DFT results

[DFT (PBE)] Ga3Al2NP4 in R3m, (11-20) surface, 3.7 Å film: calculated band gap E_g = 2.3 eV
[LAK] lithium nitride hydride in #88, (001) surface, 7.4 Å slab: calculated band gap E_g = 0.9 eV
[HSE06@PBE] rock-salt lead(II) telluride, (001) surface, 9.6 Å slab: calculated band gap E_g = 1.1 eV; vs experiment: bulk PbTe (Fm-3m): band gap 0.31 eV (direct)
[PBE0@PBE] tungsten sulfoselenide in #12, ultrathin sheet, N = 3 layers: calculated band gap E_g = 2.2 eV; vs experiment: WSeS (P3m1): optical gap 1.89 eV (film, 1 layer, 4 K, reflectance contrast and photoluminescence)
[DFT (PBEsol)] VZrC2 in #166, (11-20) surface, 4.7 Å slab: calculated band gap E_g = 0.0 eV
[HSE06 hybrid DFT] WMoS4 in #12, ultrathin sheet, layer count 1: calculated band gap E_g = 2.3 eV; vs experiment: WMoS4 (alloy, P63/mmc): optical gap 1.87 eV (1 layer, reflectance contrast at room temperature)
[DFT (PBEsol)] silver(I) selenide in #19: calculated band gap E_g = 0.0 eV; vs experiment: band gap 0.08 eV (293 K)
[rev-vdW-DF2] Ge2SeTe in #11, ultrathin sheet, N = 2 layers (remark: doubtful: the cells may differ in a second way, such as a distortion that only some of them made, so their differences needn't come from the stated change): calculated band gap E_g = 0.4 eV
[HSE06@PBE] Ga2AlLi3S3Se3 in #8, (010) surface, 16.5 Å slab: calculated band gap E_g = 2.0 eV
[PBE0@PBE] RbCsBr2 in #123: calculated band gap E_g = 6.0 eV
[PBE0@PBE] Ba2SO5 in #12: calculated band gap E_g = 5.7 eV
[HSE06 hybrid DFT] Sn2Rb2O3 in #166: calculated band gap E_g = 1.9 eV
[DFT (PBE)] Pb4S3Se in #166, (11-20) surface, 6.4 Å slab (remark: doubtful: the gap is so narrow that the bands may be crossed or inverted): calculated band gap E_g = 0.1 eV
[HSE06@PBE] GeSi5 in #119, (100) surface, H-terminated 5.8 Å slab: calculated band gap E_g = 2.2 eV
[DFT (PBE)] GaB3P4 in P-43m: calculated band gap E_g = 0.4 eV
[HSE06@PBE] SnPbSTe in #160, (11-20) surface, 8.8 Å slab: calculated band gap E_g = 1.4 eV
[DFT-LDA] ε-tantalum mononitride in #189, (10-10) surface, 16.3 Å slab: calculated band gap E_g = 0.0 eV; vs experiment: bulk TaN (ε, hexagonal, P-62m): band gap 0 eV (a metal, no gap)
[r2SCAN meta-GGA] orthorhombic nickel monosilicide in #62, (001) surface, 5.6 Å slab: calculated band gap E_g = 0.0 eV; vs experiment: bulk NiSi (Pnma): band gap 0 eV (metallic, no gap)
[HSE06 hybrid DFT] CuPt-ordered GaInAs2 in R3m, (11-20) surface, 4.2 Å film: calculated band gap E_g = 2.3 eV; vs experiment: bulk Ga0.5In0.5As (alloy, F-43m): band gap 0.75 eV
[HSEsol] TiSn3O8 in P3m1: calculated band gap E_g = 4.1 eV
[vdW-DF-cx] BiSr4Sb in #107: calculated band gap E_g = 0.0 eV
[DFT-LDA] PbGeSSe in Pmn21, (100) surface, 8.1 Å film: calculated band gap E_g = 0.8 eV
[WC] orthorhombic indium monosulfide: calculated band gap E_g = 0.8 eV; vs experiment: band gap 1.9 eV (orthorhombic)
[HSE06 hybrid DFT] TiGeO4 in #186: calculated band gap E_g = 6.1 eV